Simulation summary

palmierite-type strontium orthovanadate, -0.75% [1-100] uniaxial strain
functional: PBEsol
remark: doubtful
effective mass of electrons: 1.98 m_0

Cr4Fe2AlGa [Pmmn], -3% (010) biaxial strain, out-of-plane dimension fixed
functional: r²SCAN
average distance from each atom to its closest neighbor: 2.369 angstrom
distance from gallium to the closest atom in its first coordination shell: 2.389 angstrom
maximum first-shell Ga–neighbour separation r_max: 2.771 angstrom

CaSnSeO6 [P312]
functional: PBEsol
cell volume per atom: 12.7 Å³/atom

Zr2N2Te [P63/mmc]
functional: r²SCAN
cell volume per atom: 16.8 Å³/atom

RbCrSe2O8 [P-3], cell parameters taken from RbCrS2O8
functional: r²SCAN
magnetization M: 0.25 μ_B/atom

In6N4PAs [P3m1], +1% isotropic strain within the (0001) plane
functional: PBEsol
remark: doubtful
strain-induced change in total energy: 1.777 meV per atom

Hf2In2C [R-3m], +3% isotropic strain within the (0001) plane
functional: LDA
electronic density of states near the Fermi level (within about 0.2 eV): 0.391 states/eV per atom

ZnAl2Se2S2 [P-4]
functional: SCAN0
calculated E_gap: 4.55 eV

In5Te6 [C2/m], -3% isotropic strain within the (010) plane
functional: r²SCAN
electronic density of states near the Fermi level (within about 0.4 eV): 0.284 states/eV per atom
strain-induced change in total energy: 12.80 meV per atom
⟨σ_∥⟩ (tension positive): -2.281 GPa

Li2Lu2Pd2SnSi [R3m]
functional: PBEsol
cell volume per atom: 16.6 Å³/atom

ZrCrSi4C6 [Pmm2], -2% uniaxial strain along [001]
functional: r²SCAN
magnetization M: 0.16 μ_B/atom

Zr2NiS4 [Cm], -3% [010] uniaxial strain
functional: SevenNet-0 (machine-learned potential)
cell volume per atom: 19.3 Å³/atom

Hg2Cd3Se4Te [Imm2], -2% isotropic strain within the (100) plane
functional: SOGGA11
strain-induced change in total energy: 6.298 meV per atom
⟨σ_∥⟩ (tension positive): -1.334 GPa

C6H10INO2 [P-1], at a pressure of 4 GPa
functional: HSE06+D3(BJ)
cell volume per atom: 8.2 Å³/atom
expt.: C6H10INO2 (P-1) at ambient pressure: volume 10.57 Å³/atom (293 K, diffraction)

LuCr4Cu3O12 [Im-3]
functional: HSE06
remark: doubtful
calculated E_gap: 0.00 eV

CaCu4As2 [P42/mnm], cell parameters taken from CaCu4P2
functional: rev-vdW-DF2
electronic density of states near the Fermi level (within about 0.4 eV): 0.221 states/eV per atom